| Formula | Symmetry | System | expt. | Theory | Result |
|---|---|---|---|---|---|
| Ti3Ta3Al2C4 | P3m1 | vanadium dopant on a Ti site (site 1 of 3), x_V = 16.7% | - | r²SCAN | length of lattice vector a 3.088 Å; lattice constant c 18.64 Å; average distance from the dopant site to its 3 nearest neighbors 2.036 Å; change in average atomic volume -1.181 % |
| AlBNP | P-6m2 | - | - | PBE+D3(BJ) | length of lattice vector a 3.156 Å; lattice constant c 6.513 Å |
| L12 PtAu3 | Pm-3m | - | - | GGA-PBEsol | length of lattice vector a 4.037 Å; volumetric mass density 19.84 g/cc; mean NN distance 2.855 Å; minimum atomic pair distance r_min 2.855 Å |
| 2H-GaCuO2 | P63/mmc | - | - | GGA-PBE | length of lattice vector a 3.017 Å; lattice constant c 11.54 Å |
| L10 NiPt | P4/mmm | - | - | GGA-PBEsol | length of lattice vector a 2.682 Å; lattice constant c 3.573 Å; volumetric mass density 16.40 g/cc; mean NN distance 2.605 Å; average nearest-neighbor distance around Pt (CN = 12) 2.631 Å |
| AuCu3-type LaSn3 | - | - | a = 4.774 Å (quoted from Gambino et al.) | GGA-PBEsol | length of lattice vector a 4.731 Å; volumetric mass density 7.761 g/cc; mean NN distance 3.346 Å; minimum atomic pair distance r_min 3.346 Å |
| LaNi2P2 | I4/mmm | - | a = 4.014, c = 9.647 Å (room-temperature powder XRD) | GGA-PBE | length of lattice vector a 4.010 Å; lattice constant c 9.652 Å |
| Bi3SbSe3Te3 | - | sheet | - | GGA-PBEsol | length of lattice vector a 4.193 Å; cell parameter along the b axis 7.267 Å; height difference Δz between the highest and lowest atoms 7.439 Å |
| CdHgSSe | R3m | Au substituting for Cd, 1 in 7 | - | GGA-PBEsol | length of lattice vector a 4.214 Å; lattice constant c 20.76 Å; average distance from the dopant site to its 4 nearest neighbors 2.516 Å; change in average atomic volume -0.942 % |
| NbC | F-43m | Al dopant on a Nb site (Al_Nb), 1 out of 16 | - | GGA-PBE | length of lattice vector a 4.826 Å; average distance from the dopant site to its 4 nearest neighbors 2.051 Å; change in average atomic volume -0.697 % |
| marcasite-type RuTe2 | Pnnm | Bi substituting for Ru, 1 in 8 | - | GGA-PBE | length of lattice vector a 5.469 Å; cell parameter along the b axis 6.618 Å; lattice constant c 4.148 Å; average distance from the dopant site to its 6 nearest neighbors 3.013 Å; change in average atomic volume 6.931 % |